Task: estimate the PET-MAD-S 1.6 (machine-learned potential) result for TaAg2Cu3 (space group P4mm) (pressure: 8 GPa).
Answer: volume per atom 14 Å^3/atom

Task: estimate the PET-MAD-S 1.6 (machine-learned potential) result for ordered Mg0.5Cd0.5Se0.25Te0.75 (space group Amm2).
Answer: volume per atom 33 Å^3/atom

Q: What does r2SCAN give for Ti2RuPdGa2 (space group P-6m2) (at 12 GPa)?
A: The volume per atom is 14 Å^3/atom.

Task: estimate the PBEsol+D3 result for PbZn3S2Se2 (space group Cmm2).
Answer: volume per atom 22 Å^3/atom

Task: estimate the vdW-DF-cx result for LuAu4 (space group I4/mmm).
Answer: volume per atom 20 Å^3/atom

Task: estimate the PBEsol result for ordered Cs0.5Rb0.5AuTeSe2 (space group C2) (uniaxial [100] strain of +0.5%).
Answer: volume per atom 31 Å^3/atom

Task: estimate the r2SCAN result for AlNiP (space group P63/mmc).
Answer: volume per atom 14 Å^3/atom

Task: estimate the r²SCAN+SOC result for ThSi2-type YSi2 (space group I41/amd) ((110)-plane biaxial strain: -1.5%).
Answer: volume per atom 19 Å^3/atom
In the lab, unstrained YSi2 (P6/mmm) shows a volume of 17.53 Å³/atom (diffraction).